DFT results

r2SCAN+U gives monoclinic ScMoO2 (C2/c) (remark: without scattering by spins) a κph,a (300 K, r2SCAN+U BTE) of 27.44 W/m·K, a r2SCAN+U phonon thermal conductivity in the b direction at 300 K from the Boltzmann transport equation of 20.27 W/m·K, a c-axis lattice thermal conductivity at 300 K from the Boltzmann transport equation with r2SCAN+U of 21.42 W/m·K, a largest principal value of the r2SCAN+U BTE lattice thermal conductivity tensor at 300 K of 27.89 W/m·K and a κl,avg (300 K, isotopically pure, BTE, r²SCAN+U) of 24.63 W/m·K. r2SCAN+U gives orthorhombic Ni3(AsO4)2 (Cmce) (remark: without scattering by spins) a κph,a (300 K, r2SCAN+U BTE) of 14.87 W/m·K, a r2SCAN+U phonon thermal conductivity in the b direction at 300 K from the Boltzmann transport equation of 13.02 W/m·K, a c-axis lattice thermal conductivity at 300 K from the Boltzmann transport equation with r2SCAN+U of 16.63 W/m·K, a largest principal value of the r2SCAN+U BTE lattice thermal conductivity tensor at 300 K of 16.63 W/m·K and a κl,avg (300 K, isotopically pure, BTE, r²SCAN+U) of 14.98 W/m·K. r2SCAN+U predicts that BiMg2MnO6 (P1) (remark: without scattering by spins) has a κph,a (300 K, r2SCAN+U BTE) of 7.99 W/m·K, a r2SCAN+U phonon thermal conductivity in the b direction at 300 K from the Boltzmann transport equation of 7.88 W/m·K, a c-axis lattice thermal conductivity at 300 K from the Boltzmann transport equation with r2SCAN+U of 8.60 W/m·K, a largest principal value of the r2SCAN+U BTE lattice thermal conductivity tensor at 300 K of 8.63 W/m·K and a κl,avg (300 K, isotopically pure, BTE, r²SCAN+U) of 7.77 W/m·K. r2SCAN+U predicts that rhombohedral Mg2Mn3O8 (R-3m) (remark: without scattering by spins) has a κph,a (300 K, r2SCAN+U BTE) of 27.23 W/m·K, a r2SCAN+U phonon thermal conductivity in the b direction at 300 K from the Boltzmann transport equation of 27.23 W/m·K, a c-axis lattice thermal conductivity at 300 K from the Boltzmann transport equation with r2SCAN+U of 16.80 W/m·K, a largest principal value of the r2SCAN+U BTE lattice thermal conductivity tensor at 300 K of 27.23 W/m·K and a κl,avg (300 K, isotopically pure, BTE, r²SCAN+U) of 23.89 W/m·K. r2SCAN+U predicts that CrVO4 (C2/m) (remark: without scattering by spins) has a κph,a (300 K, r2SCAN+U BTE) of 7.89 W/m·K, a r2SCAN+U phonon thermal conductivity in the b direction at 300 K from the Boltzmann transport equation of 14.16 W/m·K, a c-axis lattice thermal conductivity at 300 K from the Boltzmann transport equation with r2SCAN+U of 5.98 W/m·K, a largest principal value of the r2SCAN+U BTE lattice thermal conductivity tensor at 300 K of 14.16 W/m·K and a κl,avg (300 K, isotopically pure, BTE, r²SCAN+U) of 9.39 W/m·K. r2SCAN+U predicts that NiP2O6 (C2/c) (remark: without scattering by spins) has a κph,a (300 K, r2SCAN+U BTE) of 2.13 W/m·K, a r2SCAN+U phonon thermal conductivity in the b direction at 300 K from the Boltzmann transport equation of 2.80 W/m·K, a c-axis lattice thermal conductivity at 300 K from the Boltzmann transport equation with r2SCAN+U of 2.24 W/m·K, a largest principal value of the r2SCAN+U BTE lattice thermal conductivity tensor at 300 K of 2.80 W/m·K and a κl,avg (300 K, isotopically pure, BTE, r²SCAN+U) of 2.44 W/m·K. r2SCAN+U predicts that rhombohedral ZnMnTi2O6 (R3) (remark: without scattering by spins) has a κph,a (300 K, r2SCAN+U BTE) of 6.32 W/m·K, a r2SCAN+U phonon thermal conductivity in the b direction at 300 K from the Boltzmann transport equation of 6.32 W/m·K, a c-axis lattice thermal conductivity at 300 K from the Boltzmann transport equation with r2SCAN+U of 5.16 W/m·K, a largest principal value of the r2SCAN+U BTE lattice thermal conductivity tensor at 300 K of 6.32 W/m·K and a κl,avg (300 K, isotopically pure, BTE, r²SCAN+U) of 5.97 W/m·K. r2SCAN+U predicts that alpha-LiIO3 has a κph,a (300 K, r2SCAN+U BTE) of 2.23 W/m·K, a r2SCAN+U phonon thermal conductivity in the b direction at 300 K from the Boltzmann transport equation of 2.23 W/m·K, a c-axis lattice thermal conductivity at 300 K from the Boltzmann transport equation with r2SCAN+U of 2.38 W/m·K, a largest principal value of the r2SCAN+U BTE lattice thermal conductivity tensor at 300 K of 2.38 W/m·K, a thermal-conductivity-weighted median phonon mean free path Λ50 at 300 K (Boltzmann transport, r2SCAN with Hubbard U) of 7.5 nm and a κl,avg (300 K, isotopically pure, BTE, r²SCAN+U) of 2.28 W/m·K. Measurements on it find a thermal conductivity of 1.27 W/(m K) (α, single crystal, in the basal plane) and a thermal conductivity of 0.65 W/(m K) (along c, 298 K).